{"compound": "AlIn2GaN4", "space_group": "Cm", "system": "+0.75% shear strain between [010] and [100]", "method": "PBE0@PBE", "computed minimum direct band gap [eV]": 2.326}
{"compound": "Ga2TeSe", "space_group": "R3m", "system": "+1% biaxial strain in the (0001) plane", "method": "r2SCAN", "computed minimum direct band gap [eV]": 0.475, "measured": "GaTe0.5Se0.5 (alloy, monoclinic, C2/m): band gap = 1.8 eV (nanostructure, photoluminescence)"}
{"compound": "Hg2Cd4SeS5", "space_group": "P3m1, trigonal", "system": "+4.5% biaxial strain in (11-20), no Poisson relaxation", "method": "HSEsol", "computed minimum direct band gap [eV]": 0.737}
{"compound": "Ge2NCl", "system": "2D slab", "method": "HSE06@PBE", "computed minimum direct band gap [eV]": 1.824}
{"compound": "SnTiS4", "space_group": "P3m1, trigonal", "system": "+2% biaxial strain in (0001), no Poisson relaxation", "method": "GW (G0W0 from PBE)", "computed minimum direct band gap [eV]": 1.569}
{"compound": "ordered Ge0.5Si0.5O2", "space_group": "C2, monoclinic", "system": "P = 6 GPa", "method": "GW (G0W0 from PBEsol)", "computed minimum direct band gap [eV]": 7.264}
{"compound": "InScSi2O7", "space_group": "C2, monoclinic", "method": "PBEsol", "computed minimum direct band gap [eV]": 3.587}
{"compound": "Ba2LaNbO6", "space_group": "C2/m", "method": "GW (G0W0 from PBEsol)", "computed minimum direct band gap [eV]": 4.721}
{"compound": "ordered Hf0.25Zr0.75O2", "space_group": "Amm2, orthorhombic", "system": "ε_biax = +0.75% in the (001) plane", "method": "HSE06@PBE", "computed minimum direct band gap [eV]": 6.147}
{"compound": "BN", "space_group": "P-6m2, hexagonal", "system": "ε_biax = -1.5% in the (0001) plane", "method": "HSE06@PBE", "computed minimum direct band gap [eV]": 5.927, "measured": "BN (hexagonal (layered), P63/mmc): smallest direct gap = 6.42 eV (film, 300 K, photocurrent excitation spectroscopy)"}
{"compound": "Ti2BiLiO6", "space_group": "Pmm2, orthorhombic", "system": "+1.2% [100] uniaxial strain", "method": "PBE", "computed minimum direct band gap [eV]": 3.144}
{"compound": "MgKSb", "space_group": "P4/nmm, tetragonal", "system": "ε_biax = -1.5% in the (001) plane", "method": "HSE06@PBE", "computed minimum direct band gap [eV]": 2.065}
{"compound": "gamma-CuBr", "space_group": "F-43m, cubic", "method": "r2SCAN", "computed minimum direct band gap [eV]": 0.857, "measured": "band gap = 2.91 eV (γ, 298 K, direct)"}
{"compound": "Cd4SSe2Te", "space_group": "Cm, monoclinic", "system": "-3% [010] uniaxial strain", "method": "HSE06@PBE", "computed minimum direct band gap [eV]": 0.945}
{"compound": "HgCd5Te6", "space_group": "P3m1, trigonal", "method": "PBE0@PBE", "computed minimum direct band gap [eV]": 1.508}
{"compound": "zinc-blende BP", "space_group": "F-43m", "system": "-1.5% uniaxial strain along [111]", "method": "GW (G0W0 from PBE)", "computed minimum direct band gap [eV]": 4.149, "measured": "BP (F-43m): smallest direct gap = 4.25 eV (film, photo- and electroreflectance)"}
{"compound": "Ge4Si", "space_group": "R-3m", "method": "HSE06", "computed minimum direct band gap [eV]": 1.072, "measured": "Si0.2Ge0.8 (hexagonal (lonsdaleite, 2H) random alloy, P63/mmc): band gap = 0.57 eV (nanostructure, 4 K, photoluminescence)"}
{"compound": "GaLiO2", "space_group": "P63/mmc, hexagonal", "method": "LDA", "computed minimum direct band gap [eV]": 3.042, "measured": "GaLiO2 (Pna21): band gap = 5.6 eV (powder, optical band gap)"}
{"compound": "ordered Mg0.5Zn0.5O", "space_group": "C2/m, monoclinic", "method": "HSE06@PBE", "computed minimum direct band gap [eV]": 4.225, "measured": "Mg0.5Zn0.5O (alloy, P63mc): band gap = 4.5 eV (film)"}
{"compound": "epsilon-FeSi", "system": "+1% biaxial strain in (111), no Poisson relaxation", "method": "HSE06", "remark": "doubtful: the k-points may have missed a band edge, or a crossing of bands", "computed minimum direct band gap [eV]": 1.460, "measured": "unstrained FeSi (P213): smallest direct gap = 0.08 eV (single crystal, 4.2 K, infrared reflectivity and THz spectroscopy)"}
{"compound": "cubic ZrO2", "method": "r2SCAN", "computed minimum direct band gap [eV]": 4.237, "measured": "ZrO2 (monoclinic, P21/c): smallest direct gap = 5.3 eV (electron energy loss spectroscopy)"}
{"compound": "AlBNP", "space_group": "P-6m2", "system": "+2% uniaxial strain along [11-20]", "method": "PBE", "remark": "doubtful: the gap is so narrow that the bands may be crossed or inverted", "computed minimum direct band gap [eV]": 0.468}
{"compound": "Sn2PbBaO6", "space_group": "P4/mmm, tetragonal", "system": "-1.6% [110] uniaxial strain", "method": "HSE06@PBE", "computed minimum direct band gap [eV]": 3.585}
{"compound": "Zn2MgTe3", "space_group": "P3m1, trigonal", "method": "PBEsol", "computed minimum direct band gap [eV]": 1.270}
{"compound": "ZnHg2Mg3S6", "space_group": "P3m1, trigonal", "method": "rVV10+SOC", "computed minimum direct band gap [eV]": 0.792}
{"compound": "AlBN2", "space_group": "P3m1", "system": "at 5 GPa", "method": "r2SCAN", "computed minimum direct band gap [eV]": 5.527}
{"compound": "SrTi2SnO6", "space_group": "P4/mmm", "system": "at 3 GPa", "method": "PBEsol", "computed minimum direct band gap [eV]": 1.583}
{"compound": "zinc-blende Si0.5Ge0.5", "method": "HSE03", "computed minimum direct band gap [eV]": 2.322}
{"compound": "Al4ScInN6", "space_group": "P3m1, trigonal", "method": "PBEsol", "computed minimum direct band gap [eV]": 1.612}
{"compound": "CaAs2O6", "space_group": "P-31m", "method": "GW (G0W0 from PBE)", "computed minimum direct band gap [eV]": 5.840}
{"compound": "InB7N8", "space_group": "Cmm2, orthorhombic", "method": "PBE0@PBE", "computed minimum direct band gap [eV]": 4.880}
{"compound": "Cd6S5Se", "space_group": "P3m1", "method": "PBEsol", "computed minimum direct band gap [eV]": 0.680}